Calculations on Pt2NiCu9 (space group Cmmm) (+3% biaxial strain in the (001) plane) with DFT-r2SCAN yield an a-axis lattice constant of 5.312 Å, a cell length b of 15.94 Å, a unit-cell edge length c of 3.460 Å, a density ρ of 11.57 g/cm3, a mean nearest-neighbour (NN) spacing of 2.531 Å and a shortest Cu–X distance (X in the first shell) of 2.491 Å. With r2SCAN+D3(BJ), we obtain for rhombohedral As4 Te3 (space group R-3m, No. 166) (uniaxial strain ε = +1.5% along [0001]) an a-axis lattice constant of 3.956 Å, a unit-cell edge length c of 80.67 Å, a density ρ of 6.221 g/cm3, a mean nearest-neighbour (NN) spacing of 2.763 Å, a shortest As–X distance (X in the first shell) of 2.591 Å and a maximum distance from As to its first-shell neighbors of 2.962 Å. Measurements on unstrained CrS (P63/mmc) find a = 3.469, c = 5.786 Å (polycrystal, 295 K, X-ray powder diffraction). Measurements on unstrained CrS (hexagonal, P63/mmc) find a density of 4.85 g/cm³. Calculations on hexagonal chromium(II) sulfide (space group P63/mmc, No. 194) ((0001) in-plane biaxial strain of +1.2%) with DFT-PBEsol yield an a-axis lattice constant of 3.335 Å, a unit-cell edge length c of 5.608 Å, a density ρ of 5.168 g/cm3, a mean nearest-neighbour (NN) spacing of 2.382 Å, a shortest Cr–X distance (X in the first shell) of 2.382 Å and a maximum distance from Cr to its first-shell neighbors of 2.382 Å. Calculations on orthorhombic ordered Sc0.25In0.5Ga0.25N (space group Cmmm, No. 65) with DFT-HSE06 yield an a-axis lattice constant of 6.390 Å, a cell length b of 8.947 Å, a unit-cell edge length c of 3.220 Å, a density ρ of 7.223 g/cm3 and a mean nearest-neighbour (NN) spacing of 2.201 Å. Calculations on TaV2P3 (space group Immm) (at 3 GPa) with DFT-r2SCAN yield an a-axis lattice constant of 3.413 Å, a cell length b of 4.843 Å, a unit-cell edge length c of 10.48 Å, a density ρ of 7.204 g/cm3, a mean nearest-neighbour (NN) spacing of 2.361 Å and an average V-site bond length (6 nearest neighbors) of 2.412 Å. With DFT-PBEsol, we obtain for rhombohedral Ni1 O2 Zn1 (space group R3m, No. 160) (parallel (FM) spin order) an a-axis lattice constant of 3.166 Å, a unit-cell edge length c of 15.71 Å, a density ρ of 5.703 g/cm3 and a mean nearest-neighbour (NN) spacing of 1.939 Å. As measured, In0.5Ga0.5Se (I4/mcm) has a = 8.051, c = 6.317 Å (X-ray diffraction). Calculations on TlSe-type In0.5Ga0.5Se with DFT-r2SCAN yield an a-axis lattice constant of 8.121 Å, a unit-cell edge length c of 6.329 Å, a density ρ of 5.450 g/cm3, a mean nearest-neighbour (NN) spacing of 2.616 Å, a shortest Ga–X distance (X in the first shell) of 2.433 Å and a maximum distance from Ga to its first-shell neighbors of 2.433 Å. Calculations on tetragonal Al2 S1 Se2 (space group I41md, No. 109) (at 1 GPa) with DFT-HSE06 yield an a-axis lattice constant of 6.915 Å, a unit-cell edge length c of 11.08 Å, a density ρ of 3.057 g/cm3, a mean nearest-neighbour (NN) spacing of 2.279 Å, a shortest S–X distance (X in the first shell) of 2.200 Å and a maximum distance from S to its first-shell neighbors of 2.200 Å. Calculations on tetragonal Al3 Mo2 (space group I4/mmm, No. 139) (at 1.5 GPa) with DFT-r2SCAN yield an a-axis lattice constant of 3.313 Å, a unit-cell edge length c of 13.76 Å, a density ρ of 5.997 g/cm3, a mean nearest-neighbour (NN) spacing of 2.633 Å, a shortest Mo–X distance (X in the first shell) of 2.548 Å and a maximum distance from Mo to its first-shell neighbors of 2.907 Å. With HSE06+D3, we obtain for trigonal ordered Ga0.875Al0.125Se0.625S0.375 (space group P3m1, No. 156) ((0001) in-plane biaxial strain of +2.25%) an a-axis lattice constant of 3.775 Å, a unit-cell edge length c of 31.98 Å, a density ρ of 4.233 g/cm3, a mean nearest-neighbour (NN) spacing of 2.430 Å, a shortest Al–X distance (X in the first shell) of 2.447 Å and a maximum distance from Al to its first-shell neighbors of 2.502 Å. Calculations on tetragonal ordered W0.75Mo0.25O3 (space group I4mm, No. 107) (at 3 GPa) with DFT-HSE06 yield an a-axis lattice constant of 7.445 Å, a unit-cell edge length c of 7.875 Å, a density ρ of 6.388 g/cm3, a mean nearest-neighbour (NN) spacing of 1.803 Å, a shortest Mo–X distance (X in the first shell) of 1.701 Å and a maximum distance from Mo to its first-shell neighbors of 1.876 Å. With DFT-PBEsol, we obtain for Mn5B2 (space group C2/c) (+1% uniaxial strain along [010]) an a-axis lattice constant of 11.20 Å, a cell length b of 4.416 Å, a unit-cell edge length c of 5.205 Å, a density ρ of 7.709 g/cm3, a mean nearest-neighbour (NN) spacing of 2.036 Å and a shortest Mn–X distance (X in the first shell) of 2.011 Å. Calculations on cubic Al1 Cu1 Sc1 Zn1 (space group F-43m, No. 216) with DFT-r2SCAN yield an a-axis lattice constant of 6.248 Å, a density ρ of 5.470 g/cm3 and a mean nearest-neighbour (NN) spacing of 2.705 Å. Experiment gives C8H6CrO4 (P-1) a = 6.401, b = 6.767, c = 11.064 Å (single crystal, 137 K, single-crystal X-ray diffraction, on the paper's own axes). With r2SCAN+rVV10, we obtain for triclinic C8H6CrO4 (space group P-1, No. 2) an a-axis lattice constant of 6.265 Å, a cell length b of 6.576 Å, a unit-cell edge length c of 10.79 Å, a density ρ of 1.748 g/cm3 and a mean nearest-neighbour (NN) spacing of 1.151 Å. With HSE06+D3, we obtain for monoclinic C7H3F2As (space group P21/m, No. 11) (at 4 GPa) an a-axis lattice constant of 3.560 Å, a cell length b of 7.245 Å, a unit-cell edge length c of 10.98 Å, a density ρ of 2.350 g/cm3, a mean nearest-neighbour (NN) spacing of 1.252 Å and a shortest As–X distance (X in the first shell) of 1.651 Å. Calculations on HfNbTaTiC4 (space group P-1) with DFT-r2SCAN yield an a-axis lattice constant of 5.484 Å, a cell length b of 6.333 Å, a unit-cell edge length c of 6.334 Å, a density ρ of 10.13 g/cm3, a mean nearest-neighbour (NN) spacing of 2.220 Å and a shortest Hf–X distance (X in the first shell) of 2.269 Å. Calculations on orthorhombic Co3 Fe8 Ni3 Pt2 (space group Amm2, No. 38) with DFT-PBEsol yield an a-axis lattice constant of 2.590 Å, a cell length b of 5.129 Å, a unit-cell edge length c of 27.79 Å, a density ρ of 10.70 g/cm3 and a mean nearest-neighbour (NN) spacing of 2.489 Å. With DFT-PBEsol, we obtain for Fe4Pt6CoNi (space group P4/mmm) an a-axis lattice constant of 2.676 Å, a unit-cell edge length c of 44.25 Å, a density ρ of 15.84 g/cm3, a mean nearest-neighbour (NN) spacing of 2.636 Å, a shortest Ni–X distance (X in the first shell) of 2.624 Å and a maximum distance from Ni to its first-shell neighbors of 2.676 Å. Calculations on Lu8O8H7F (space group R3m) (at 15 GPa) with DFT-HSE06 yield an a-axis lattice constant of 7.184 Å, a unit-cell edge length c of 17.45 Å, a density ρ of 9.925 g/cm3, a mean nearest-neighbour (NN) spacing of 2.130 Å, a shortest H–X distance (X in the first shell) of 2.124 Å and a maximum distance from H to its first-shell neighbors of 2.542 Å. Calculations on rhombohedral Co3 Ga1 Mg2 (space group R-3m, No. 166) with DFT-r2SCAN yield an a-axis lattice constant of 4.896 Å, a unit-cell edge length c of 12.07 Å, a density ρ of 5.867 g/cm3 and a mean nearest-neighbour (NN) spacing of 2.583 Å. With r2SCAN+D3(BJ), we obtain for monoclinic Mo2 S3 Se3 Ta1 (space group Cm, No. 8) ((001) in-plane biaxial strain of +1.5%) an a-axis lattice constant of 12.81 Å, a cell length b of 3.351 Å, a unit-cell edge length c of 9.798 Å, a density ρ of 6.494 g/cm3, a mean nearest-neighbour (NN) spacing of 2.463 Å and a shortest Ta–X distance (X in the first shell) of 2.437 Å. Calculations on Pb4SSe2Te (space group P2/m) with DFT-r2SCAN yield an a-axis lattice constant of 7.621 Å, a cell length b of 4.402 Å, a unit-cell edge length c of 7.624 Å, a density ρ of 7.896 g/cm3, a mean nearest-neighbour (NN) spacing of 3.079 Å and an angle between the a and c axes of the conventional cell of 109.5 °. With HSE06+D3, we obtain for monoclinic C4H4Cl2HgN2O (space group P21/c, No. 14) (at 3 GPa) an a-axis lattice constant of 9.903 Å, a cell length b of 4.088 Å, a unit-cell edge length c of 16.31 Å, a density ρ of 3.699 g/cm3, a mean nearest-neighbour (NN) spacing of 1.384 Å and a shortest C–X distance (X in the first shell) of 1.076 Å. Calculations on orthorhombic C1 F1 N1 (space group Imm2, No. 44) (at 2 GPa) with r2SCAN+D3(BJ) (remark: doubtful) yield an a-axis lattice constant of 3.465 Å and a cell length b of 4.529 Å. With DFT-HSE06, we obtain for tetragonal Ag1 K5 O2 Se1 (space group P4/mmm, No. 123) an a-axis lattice constant of 5.278 Å, a unit-cell edge length c of 9.269 Å, a density ρ of 2.664 g/cm3, a mean nearest-neighbour (NN) spacing of 2.532 Å, a shortest O–X distance (X in the first shell) of 2.011 Å and a maximum distance from O to its first-shell neighbors of 2.011 Å. Calculations on Hf4Fe4Cu2Rh2AlIn3 (space group Fmm2) (-0.5% biaxial strain in the (001) plane) with DFT-PBEsol yield an a-axis lattice constant of 8.709 Å, a cell length b of 8.736 Å, a unit-cell edge length c of 12.64 Å, a density ρ of 11.34 g/cm3, a mean nearest-neighbour (NN) spacing of 2.631 Å and a shortest Al–X distance (X in the first shell) of 2.565 Å. With DFT-r2SCAN, we obtain for tetragonal Hf1 N4 Zr4 (space group I4/m, No. 87) an a-axis lattice constant of 7.171 Å, a unit-cell edge length c of 4.663 Å, a density ρ of 8.303 g/cm3 and a mean nearest-neighbour (NN) spacing of 2.214 Å. With DFT-r2SCAN, we obtain for monoclinic ordered Mg0.5Zn0.5O (space group C2/m, No. 12) (at 16 GPa) an a-axis lattice constant of 19.17 Å, a cell length b of 2.923 Å, a unit-cell edge length c of 5.060 Å, a density ρ of 5.724 g/cm3, a mean nearest-neighbour (NN) spacing of 2.053 Å and a shortest Zn–X distance (X in the first shell) of 2.072 Å. With DFT-PBEsol, we obtain for rhombohedral Cr1 F6 K1 (space group R-3, No. 148) (parallel (FM) spin order) an a-axis lattice constant of 7.406 Å, a unit-cell edge length c of 7.228 Å, a density ρ of 2.975 g/cm3 and a mean nearest-neighbour (NN) spacing of 1.905 Å. Experimentally, BeSe (sphalerite, F-43m) at ambient pressure has a density of 4.315 g/cm³. Calculations on B8 beryllium selenide (at 4 GPa) with DFT-HSE06 yield an a-axis lattice constant of 3.450 Å, a unit-cell edge length c of 5.449 Å, a density ρ of 5.201 g/cm3, a mean nearest-neighbour (NN) spacing of 2.413 Å, a shortest Se–X distance (X in the first shell) of 2.413 Å and a maximum distance from Se to its first-shell neighbors of 2.413 Å. Calculations on tetragonal La1 Mn1 N1 P1 (space group P4/nmm, No. 129) ((001) in-plane biaxial strain of +1.5%) with DFT-PBEsol yield an a-axis lattice constant of 3.822 Å, a unit-cell edge length c of 8.063 Å, a density ρ of 6.732 g/cm3, a mean nearest-neighbour (NN) spacing of 2.041 Å, a shortest La–X distance (X in the first shell) of 2.462 Å and a maximum distance from La to its first-shell neighbors of 2.712 Å. Experimentally, PtS2 (P-3m1) has a density of 7.66 g/cm³ (298 K). With HSE06+D3, we obtain for rhombohedral platinum disulfide (space group R-3m, No. 166) an a-axis lattice constant of 3.512 Å, a unit-cell edge length c of 18.33 Å, a density ρ of 6.596 g/cm3, a mean nearest-neighbour (NN) spacing of 2.370 Å, a shortest Pt–X distance (X in the first shell) of 2.370 Å and a maximum distance from Pt to its first-shell neighbors of 2.370 Å.